Calculated properties

Compound  Symmetry  Theory  Result  lab value
sulvanite Cu3NbTe4  -  r2SCAN+rVV10 shifted to the HSE06 gap  refractive index n (λ → ∞) 3.15; optical dielectric constant 9.93; optical constant n at 589 nm 4.13; optical absorption edge at 1 μm⁻¹ (direct transitions only) 2.09 eV; theoretical excess of the optical onset over the energy gap 0.57 eV; optical absorption edge at 10 μm⁻¹ (direct transitions only) 2.32 eV  -
Rb2NiTiS4  P-1  r2SCAN+rVV10 shifted to the HSE06 gap  refractive index n (λ → ∞) 2.09; optical dielectric constant 4.39; optical constant n at 589 nm 2.24; birefringence in the long-wavelength limit 0.288; double refraction for 589 nm light 0.388; optical absorption edge at 1 μm⁻¹ (direct transitions only) 2.59 eV  -
NaBi2SbO6  #146  r2SCAN shifted to the HSE06 gap+SOC  refractive index n (λ → ∞) 2.24; optical dielectric constant 5.01; optical constant n at 589 nm 2.34; birefringence in the long-wavelength limit 0.062; double refraction for 589 nm light 0.082; Abbe number (ν_d) 15  -
Ra2SnO4  I4/mmm  r2SCAN shifted to the HSE06 gap  refractive index n (λ → ∞) 1.98; optical dielectric constant 3.91; optical constant n at 589 nm 2.02; birefringence in the long-wavelength limit 0.029; double refraction for 589 nm light 0.033; Abbe number (ν_d) 33  -
USb2O6  #12  r2SCAN+rVV10 shifted to the HSE06 gap  refractive index n (λ → ∞) 2.20; optical dielectric constant 4.85; optical constant n at 589 nm 2.29; birefringence in the long-wavelength limit 0.133; double refraction for 589 nm light 0.149; optical absorption edge at 1 μm⁻¹ (direct transitions only) 3.15 eV  -
Cs3Pb2MgBr9  #164  r2SCAN shifted to the HSE06 gap+SOC  refractive index n (λ → ∞) 2.00; optical dielectric constant 3.99; optical constant n at 589 nm 2.13; birefringence in the long-wavelength limit 0.001; double refraction for 589 nm light 0.002; Abbe number (ν_d) 7.9  -
K3LaPu2S6  #12  r2SCAN+rVV10 shifted to the HSE06 gap  refractive index n (λ → ∞) 2.13; optical dielectric constant 4.52; optical constant n at 589 nm 2.23; birefringence in the long-wavelength limit 0.192; double refraction for 589 nm light 0.266; optical absorption edge at 1 μm⁻¹ (direct transitions only) 2.69 eV  -
Eu2ScNbO7  #74  r2SCAN shifted to the HSE06 gap  refractive index n (λ → ∞) 2.10; optical dielectric constant 4.43; optical constant n at 589 nm 2.18; birefringence in the long-wavelength limit 0.065; double refraction for 589 nm light 0.077; optical absorption edge at 1 μm⁻¹ (direct transitions only) 2.88 eV  -
Pb3Zn3PoO6(PO4)2  #150  r2SCAN shifted to the HSE06 gap  refractive index n (λ → ∞) 1.97; optical dielectric constant 3.88; optical constant n at 589 nm 2.03; birefringence in the long-wavelength limit 0.010; double refraction for 589 nm light 0.016; Abbe number (ν_d) 21  -
K2BaUSe4  #10  r2SCAN+rVV10 shifted to the HSE06 gap  refractive index n (λ → ∞) 2.11; optical dielectric constant 4.47; optical constant n at 589 nm 2.22; birefringence in the long-wavelength limit 0.152; double refraction for 589 nm light 0.197; optical absorption edge at 1 μm⁻¹ (direct transitions only) 2.66 eV  -
Tl3ZrF7  R3m  r2SCAN shifted to the HSE06 gap  refractive index n (λ → ∞) 1.78; optical dielectric constant 3.17; optical constant n at 589 nm 1.82; birefringence in the long-wavelength limit 0.051; double refraction for 589 nm light 0.063; Abbe number (ν_d) 28  -
RbLaO2  #166  r2SCAN shifted to the HSE06 gap  refractive index n (λ → ∞) 1.85; optical dielectric constant 3.42; optical constant n at 589 nm 1.88; birefringence in the long-wavelength limit 0.081; double refraction for 589 nm light 0.088; Abbe number (ν_d) 36  -
KU(BO3)2  #148  r2SCAN+U shifted to the HSE06 gap  refractive index n (λ → ∞) 1.76; optical dielectric constant 3.10; optical constant n at 589 nm 1.79; birefringence in the long-wavelength limit 0.131; double refraction for 589 nm light 0.144; Abbe number (ν_d) 34  -
FrFeSe2  #15  r2SCAN+rVV10 shifted to the HSE06 gap  refractive index n (λ → ∞) 2.29; optical dielectric constant 5.25; optical constant n at 589 nm 2.57; birefringence in the long-wavelength limit 0.267; double refraction for 589 nm light 0.422; optical absorption edge at 1 μm⁻¹ (direct transitions only) 2.46 eV  -
Li4CeO4  #63  r2SCAN shifted to the HSE06 gap  refractive index n (λ → ∞) 1.91; optical dielectric constant 3.65; optical constant n at 589 nm 1.97; birefringence in the long-wavelength limit 0.082; double refraction for 589 nm light 0.087; Abbe number (ν_d) 18  -
C13H12Cl2O5  #4  r2SCAN+rVV10 shifted to the HSE06 gap  refractive index n (λ → ∞) 1.80; optical dielectric constant 3.24; optical constant n at 589 nm 1.86; birefringence in the long-wavelength limit 0.365; double refraction for 589 nm light 0.450; Abbe number (ν_d) 16  -
GeO2  #60  r2SCAN shifted to the HSE06 gap  refractive index n (λ → ∞) 1.92; optical dielectric constant 3.70; optical constant n at 589 nm 1.95; birefringence in the long-wavelength limit 0.049; double refraction for 589 nm light 0.048; Abbe number (ν_d) 50  GeO2 (P42/mnm): electronic permittivity 4.4 (along c); GeO2 (amorphous): refractive index 1.607 (at 589 nm); GeO2 (hexagonal, P3121): size of the birefringence 0.04
CsTlTiCl6  #149  r2SCAN+rVV10 shifted to the HSE06 gap  refractive index n (λ → ∞) 1.88; optical dielectric constant 3.53; optical constant n at 589 nm 2.02; birefringence in the long-wavelength limit 0.126; double refraction for 589 nm light 0.228; Abbe number (ν_d) 5.4  -
BaLaCuSe3  #62  r2SCAN+rVV10 shifted to the HSE06 gap  refractive index n (λ → ∞) 2.54; optical dielectric constant 6.48; optical constant n at 589 nm 2.77; birefringence in the long-wavelength limit 0.086; double refraction for 589 nm light 0.077; optical absorption edge at 1 μm⁻¹ (direct transitions only) 2.38 eV  -
AcInO3  #62  r2SCAN shifted to the HSE06 gap  refractive index n (λ → ∞) 2.03; optical dielectric constant 4.13; optical constant n at 589 nm 2.07; birefringence in the long-wavelength limit 0.017; double refraction for 589 nm light 0.018; Abbe number (ν_d) 35  -
K2PtP2  #63  r2SCAN+rVV10 shifted to the HSE06 gap  refractive index n (λ → ∞) 2.92; optical dielectric constant 8.52; optical constant n at 589 nm 3.25; birefringence in the long-wavelength limit 0.889; double refraction for 589 nm light 0.892; optical absorption edge at 1 μm⁻¹ (direct transitions only) 1.37 eV  -
SrZnUO5  C2/c  r2SCAN shifted to the HSE06 gap+SOC  refractive index n (λ → ∞) 1.94; optical dielectric constant 3.77; optical constant n at 589 nm 1.99; birefringence in the long-wavelength limit 0.065; double refraction for 589 nm light 0.064; Abbe number (ν_d) 27  -
Bi2Te2Se  #11  r2SCAN+rVV10 shifted to the HSE06 gap  refractive index n (λ → ∞) 4.75; optical dielectric constant 22.6; optical constant n at 589 nm 4.59; birefringence in the long-wavelength limit 1.238; double refraction for 589 nm light 1.621; optical absorption edge at 1 μm⁻¹ (direct transitions only) 1.02 eV  -
SrIrF6  #225  r2SCAN shifted to the HSE06 gap  refractive index n (λ → ∞) 1.45; optical dielectric constant 2.10; optical constant n at 589 nm 1.47; optical absorption edge at 1 μm⁻¹ (direct transitions only) 5.64 eV; theoretical excess of the optical onset over the energy gap 3.58 eV; optical absorption edge at 10 μm⁻¹ (direct transitions only) 6.11 eV  -
Na3As-type Rb3Sb  -  r2SCAN+rVV10 shifted to the HSE06 gap  refractive index n (λ → ∞) 2.56; optical dielectric constant 6.57; optical constant n at 589 nm 2.39; birefringence in the long-wavelength limit 0.172; double refraction for 589 nm light 1.015; optical absorption edge at 1 μm⁻¹ (direct transitions only) 0.86 eV  -
RbAlAs2O7  #2  r2SCAN shifted to the HSE06 gap  refractive index n (λ → ∞) 1.67; optical dielectric constant 2.80; optical constant n at 589 nm 1.69; birefringence in the long-wavelength limit 0.032; double refraction for 589 nm light 0.034; Abbe number (ν_d) 56  -
CuBr2  #12  r2SCAN+rVV10 shifted to the HSE06 gap  refractive index n (λ → ∞) 2.41; optical dielectric constant 5.79; optical constant n at 589 nm 3.64; birefringence in the long-wavelength limit 0.974; double refraction for 589 nm light 2.696; optical absorption edge at 1 μm⁻¹ (direct transitions only) 2.10 eV  -
CeNCl  #129  r2SCAN shifted to the HSE06 gap  refractive index n (λ → ∞) 2.67; optical dielectric constant 7.15; optical constant n at 589 nm 3.11; birefringence in the long-wavelength limit 0.207; double refraction for 589 nm light 0.315; optical absorption edge at 1 μm⁻¹ (direct transitions only) 2.59 eV  -
YbBr2  #58  r2SCAN+rVV10 shifted to the HSE06 gap  refractive index n (λ → ∞) 1.86; optical dielectric constant 3.44; optical constant n at 589 nm 1.91; birefringence in the long-wavelength limit 0.053; double refraction for 589 nm light 0.071; Abbe number (ν_d) 17  -
Mg30SnVO32  #123  r2SCAN+U shifted to the HSE06 gap  refractive index n (λ → ∞) 1.79; optical dielectric constant 3.22; optical constant n at 589 nm 1.84; birefringence in the long-wavelength limit 0.000; double refraction for 589 nm light 0.000; Abbe number (ν_d) 22  -
SrYAuS3  Cmcm  r2SCAN shifted to the HSE06 gap  refractive index n (λ → ∞) 2.53; optical dielectric constant 6.42; optical constant n at 589 nm 2.71; birefringence in the long-wavelength limit 0.055; double refraction for 589 nm light 0.069; optical absorption edge at 1 μm⁻¹ (direct transitions only) 2.68 eV  -
K2MnTiS4  #70  r2SCAN+rVV10 shifted to the HSE06 gap  refractive index n (λ → ∞) 2.10; optical dielectric constant 4.42; optical constant n at 589 nm 2.24; birefringence in the long-wavelength limit 0.215; double refraction for 589 nm light 0.241; optical absorption edge at 1 μm⁻¹ (direct transitions only) 2.60 eV  -